DFT results

DFT-PBE run on V5Pd9As7 in Amm2 finished: volume per atom = 15.7 Å^3/atom
DFT-PBEsol run on ScBiO3 in Cc, -3.6% equibiaxial strain in (100) finished: volume per atom = 12.9 Å^3/atom; vs measured: unstrained ScBiO3 (C2): volume 13.73 Å³/atom (diffraction)
EAM (force field) run on Ti7Cu3Al4 in P4mm finished: volume per atom = 16.2 Å^3/atom
SevenNet-l3i5 (machine-learned potential) run on LiMgZnMn3O8 in R3m, -1.5% equibiaxial strain in (0001) finished: volume per atom = 10.5 Å^3/atom
SevenNet-l3i5 (machine-learned potential) run on Sc2TiSiO7 in Cm finished: volume per atom = 12.6 Å^3/atom
DFT-PBEsol run on Ti2Nb2MoN5 in Cm, +1.2% equibiaxial strain in (001) finished: volume per atom = 10.0 Å^3/atom
DFT-PBE run on PTaO4 in Cmmm finished: volume per atom = 11.4 Å^3/atom
PET-MAD-S 1.6 (machine-learned potential) run on Ti7C3N4 in I4mm, at 1.5 GPa finished: volume per atom = 9.8 Å^3/atom
DFT (LDA) run on SnSi2 in I41/amd finished: volume per atom = 19.1 Å^3/atom
WC run on rock-salt silicon carbide finished: volume per atom = 8.4 Å^3/atom; vs measured: SiC (R3m): volume 10.35 Å³/atom (diffraction)
rev-vdW-DF2 run on SrAg2ZrSn2 in R3m, +1.6% equibiaxial strain in (0001) finished: volume per atom = 25.9 Å^3/atom
GFN1-xTB (tight binding) run on Ga4AsN3 in P-43m finished: volume per atom = 15.2 Å^3/atom
MACE-MPA-0 (machine-learned potential) run on TiOHCl in Pmm2 finished: volume per atom = 12.8 Å^3/atom
GFN1-xTB (tight binding) run on SnSi4CGe4 in R3m, at 1 GPa finished: volume per atom = 20.8 Å^3/atom
DFT-PBE run on Pb2SnTiO6 in R3m, -1% equibiaxial strain in (0001) finished: volume per atom = 13.3 Å^3/atom
PET-OMAD-S (machine-learned potential) run on Ti2N2O in Cc finished: volume per atom = 10.2 Å^3/atom